DFT results

With r2SCAN meta-GGA, we obtain for the (10$\bar{1}$2) surface of Sc$_{3}$Hf$_{2}$Sb$_{3}$ [#193] a work function of 3.7 eV.

With r2SCAN meta-GGA, we obtain for the (010) surface of SrRh2Al10 [Cmcm] a surface energy of 1.2 J m-2.

With HSE06 hybrid DFT, we obtain for ordered Mg$_{0.75}$Cd$_{0.25}$Te [#115] a calculated energy band gap of 2.8 eV. Experiment gives Mg0.75Cd0.25Te (alloy, F-43m) a band gap of 2.8 eV (film).

With the bands' velocities (r2SCAN, with PBEsol's spin-orbit correction), we obtain for HfTaN [P-3m1] (spin-orbit: if heavy) an unscreened free-carrier plasma energy (r2SCAN meta-GGA, any SOC correction included) of 2.12 eV.

Calculations on AgGaGeS$_{4}$ [#82] with strained cells' levels (r2SCAN, without spin-orbit coupling) yield a hole deformation potential of 1.3 eV.

With G₀W₀@HSE06 with spin-orbit coupling, we obtain for MgNiGe [#62] an E$_{inv}$ (G0W0, negative for inverted bands) of -0.36 eV and an energy margin of the topological classification (G0W0) of 0.36 eV.

Calculations on Sc$_{2}$SnSe [#166] with r2SCAN meta-GGA yield a bulk modulus K of 70 GPa.

With r2SCAN meta-GGA, we obtain for SrIn$_{3}$Ga [#107] an atomic volume of 27 A^3/atom.

With Boltzmann equation in r2SCAN+rVV10, with Pt's mass set to 79, we obtain for 1T-PtSe$_{2}$ [#164] (temperature: 300, mass of: Pt, mass: 79.0) (remark: without scattering by electrons) a κ$_{l}$,b (300 K, BTE, r2SCAN, mass substitution on one element) of 50.93 W/(m·K) and a r²SCAN Boltzmann transport lattice thermal conductivity κ$_{lat}$ along c at room temperature with an artificial mass for one element of 3.82 W/(m·K).

With r2SCAN+rVV10, we obtain for CaBi$_{4}$S$_{7}$ [#8] a heat of formation of -0.8 eV per atom.

With G₀W₀@r2SCAN, we obtain for Ag2CdSiSe2S2 [C2] a G0W0 Fermi surface complexity factor for electrons of 1, a m$_{e}$* (G0W0, lightest direction) of 0.18 m_e, a maximum eigenvalue of the G0W0 electron effective mass tensor of 0.21 m_e, an assured n-type complexity factor calculated with G0W0 of 1 and an assured conduction-band density of states effective mass in the G0W0 approximation of 0.18 m_e.

With isotropic Eliashberg theory in r2SCAN, we obtain for BaNiGe [#62] a superconducting T$_{c}$ within the isotropic approximation to Eliashberg theory of 1.0 K.

With HSE06 hybrid DFT, we obtain for monazite-type LaAsO$_{4}$ [#14] a magnetic moment of 0.0 μB/atom.

With Slack's formula on r2SCAN's elastic constants, we obtain for Li$_{2}$PdO$_{3}$ [#12] a Slack-model lattice thermal conductivity κ$_{L}$ at room temperature of 8.9 W/(m·K).

Calculations on ordered Cd$_{0.75}$Zn$_{0.25}$S [#215] with HSE06 hybrid DFT yield a calculated E$_{g}$^dir of 2.37 eV and a calculated band gap including spin-orbit coupling of 2.35 eV.

Calculations on HfMoO4 [Cmmm] with r2SCAN0 (remark: the magnetic order is undecided) yield a largest local moment of 1.12 μB, a μ_0M_s of 0.33 T and an energy by which FM order is favored over the best competing order of 0.0 meV per magnetic atom.

With r2SCAN+U, we obtain for CaCo$_{2}$F$_{6}$ [#162] a phonon mean free path at 50% cumulative lattice thermal conductivity at room temperature (BTE, r2SCAN+U) of 17.9 nm and a four-phonon contribution to the total scattering rate of heat-carrying phonons at room temperature (BTE, r2SCAN+U) of 9.1 %.

Calculations on MgS [F-43m] (carriers: both) with PBEsol, with HSE06's band energies yield a μ$_{e}$ (best axis, full e–ph matrix elements) of 230 cm²/Vs, an n-type weighted mobility μ$_{n}$(m$_{d}$*/m$_{0}$)^(3/2) of 31 cm²/Vs, a momentum relaxation time τ$_{m}$ of electrons of 36 fs, an n-type Seebeck coefficient magnitude predicted by that model for 10¹⁸ carriers/cm³ of 280 μV/K, an acoustic phonon contribution to electron resistivity (to the nearest 5%) of 15 % and a DOS effective mass m*$_{d}$ of electrons with HSE06 band energies of 0.27 m_e.

With r2SCAN+rVV10, we obtain for Cu2MgSnS4 [I-4] (temperature: 300) a c-axis lattice thermal conductivity at room temperature from the Boltzmann transport equation with r2SCAN of 6.37 W/(m·K).

With r2SCAN meta-GGA, we obtain for sodium scandium selenide (NaSc3Se4) [P63/mmc] a magnetic moment of 0.0 μB/atom.

Calculations on the (001) surface of Sr$_{10}$MnRu$_{4}$O$_{20}$ [#139] with r2SCAN meta-GGA yield a surface energy of 0.8 J m-2.

Calculations on the (21$\bar{3}$0) surface of Th$_{7}$Te$_{12}$ [#174] with r2SCAN+rVV10 (remark: perhaps lowered by a distortion) yield a surface energy of 0.8 J m-2.

With r2SCAN meta-GGA, we obtain for BaGa2SiS6 [P1] an a-axis lattice thermal conductivity at room temperature (r2SCAN, phonon BTE) of 1.03 W/(m·K), a phonon thermal conductivity along b at room temperature from r²SCAN Boltzmann transport calculations of 1.13 W/(m·K), a c-axis lattice thermal conductivity at room temperature from the Boltzmann transport equation with r2SCAN of 1.03 W/(m·K), a phonon mean free path at 50% cumulative lattice thermal conductivity at room temperature (BTE, r2SCAN) of 19.7 nm, a r2SCAN-BTE orientationally averaged lattice thermal conductivity at room temperature in the isotopically pure limit of 1.10 W/(m·K) and a Γ$_{4ph}$/Γ$_{total}$ of heat-carrying phonons at room temperature (r2SCAN, BTE) of 12.0 %.

With r2SCAN meta-GGA, we obtain for the (111) surface of ScAgSn$_{2}$ [#123] a surface energy of 0.6 J m-2.

Calculations on β-NaFeO2-type MgSiN$_{2}$ with HSE06 hybrid DFT yield a calculated E$_{g}$^dir of 6.05 eV. In experiments on MgSiN2 (Pna21), the smallest direct gap is 6.35 eV (film, optical transmittance).

Calculations on Sr$_{2}$NiTeO$_{6}$ [#87] with the spin-polarised Bethe-Salpeter equation (on G0W0's levels from HSE06) yield a lowest ligand-field (d→d) transition energy in the Bethe-Salpeter approach of 0.41 eV.

With r2SCAN+U, we obtain for Sc$_{2}$TiO$_{5}$ [#36] a mass per unit volume of 3.62 g/cm³ and a decomposition energy (negative if stable) of -4 meV atom⁻¹.

Calculations on Rb$_{2}$CrO$_{3}$ [#11] with r2SCAN+U yield a largest local moment of 1.42 μB, a μ_0M_s of 0.00 T and an energy by which FM order is favored over the best competing order of -34 meV per magnetic atom.

With r2SCAN meta-GGA, we obtain for DyYFe$_{4}$ [#216] a mass per unit volume of 7.99 g/cm³ and a D(E$_{F}$) of 1.01 per eV per atom.

Calculations on BaPbTeO$_{6}$ [#149] with Boltzmann equation in r2SCAN yield a wave-like tunneling fraction of the lattice thermal conductivity at room temperature from the Boltzmann transport equation with r2SCAN of 3.07 %, a ratio of largest to smallest principal lattice thermal conductivity at room temperature from the phonon Boltzmann equation at the r²SCAN level of 1.61, a lowest directional κ$_{L}$ at room temperature (r2SCAN, phonon BTE) of 2.74 W/(m·K), a mean phonon Γ/ω at room temperature (r2SCAN BTE) of 1.72 % and an orientationally averaged κ$_{lat}$ at room temperature from r2SCAN of 3.86 W/(m·K).

With the Bethe-Salpeter equation (on r2SCAN's bands, from G0W0's gap), we obtain for scheelite-type ZrGeO$_{4}$ a calculated first bright exciton energy (based on the G0W0 gap) of 5.78 eV.

Calculations on TlSn$_{2}$Se$_{3}$ [#71] with r2SCAN+rVV10 yield an absolute reflectance anisotropy between polarizations at 633 nm of 1 points.